Calculated properties

| compound | symmetry | system | theory | remark | result | expt. |
|---|---|---|---|---|---|---|
| face-centered cubic platinum | - | - | DFT (PBE) | - | density of electronic states g(E) within roughly 0.2 eV on either side of the Fermi level 1.869 states/eV per atom; average electron speed at the Fermi level 4.145 10⁵ m/s; modulus of rigidity (Hill average) 59.80 GPa; VRH-averaged elastic modulus E 166.2 GPa; elastic stiffness c11 313.5 GPa; elastic stiffness c12 219.8 GPa | shear modulus = 62 GPa, Young's modulus = 172 GPa (in tension), C11 = 347 GPa (cubic, single crystal, 298 K), C12 = 250.7 GPa (fcc, 298 K) |
| HgSnSTe | P4/mmm | - | PET-OMat-S (machine-learned potential) | without LO-TO splitting | maximum zone-center phonon frequency (no LO-TO splitting) 161 1/cm | - |
| orthorhombic MgZn₂Te₃ | #44 | - | HSE06+D3(BJ)-ATM | - | calculated Eg 2.51 eV | - |
| trigonal ordered In₀.₃₇₅Al₀.₆₂₅N | #156 | - | GLLB-SC | - | calculated Eg 1.20 eV | - |
| 2H-WS2 | P63/mmc | -0.75% uniaxial strain along [11-20] | LAK | - | reciprocal of the direction-averaged inverse hole effective mass 0.650 mₑ | WS2 (single layer, P63/mmc): hole mass = 0.4 m_e (monolayer, film, 110 K, ARPES) |
| fcc cobalt | - | - | LAK | - | net spin moment 1.88 μB per atom | saturation moment per atom = 1.7 μB (fcc, approximate value) |
| rhombohedral Li₆SbBi | #166 | - | DFT (PBEsol) | without LO-TO splitting | maximum zone-center phonon frequency (no LO-TO splitting) 411 1/cm | - |
| Zr | Fm-3m | - | LDA (VWN) | - | calculated Eg 0.00 eV | Zr (P63/mmc): band gap = 0 eV (a metal, no gap) |
| KBiSn2O6 | Amm2 | -2% uniaxial strain along [010] | SevenNet-0+D3(BJ) (machine-learned potential) | - | elastic strain energy 3.118 meV per atom; uniaxial stress σ (positive in tension) -3.584 GPa | - |
| monoclinic TaTiPd₂Si₄ | #6 | pressurized to 10 GPa | DFT (PBEsol) | - | density of electronic states g(E) within roughly 0.2 eV on either side of the Fermi level 0.414 states/eV per atom | - |
| cubic titanium | #229 | - | DFT (r2SCAN) | doubtful: the cell is unstable against strain in DFT | elastic stiffness c11 89.14 GPa; elastic stiffness c12 123.4 GPa; elastic stiffness c44 43.40 GPa | - |
| 2H-indium arsenide | - | +2% [11̄00] uniaxial strain, lateral dimensions fixed | PET-OMAD-S (machine-learned potential) | - | wavenumber of the lowest-lying optical phonon at the Brillouin zone centre (negative if imaginary) 39.74 1/cm | - |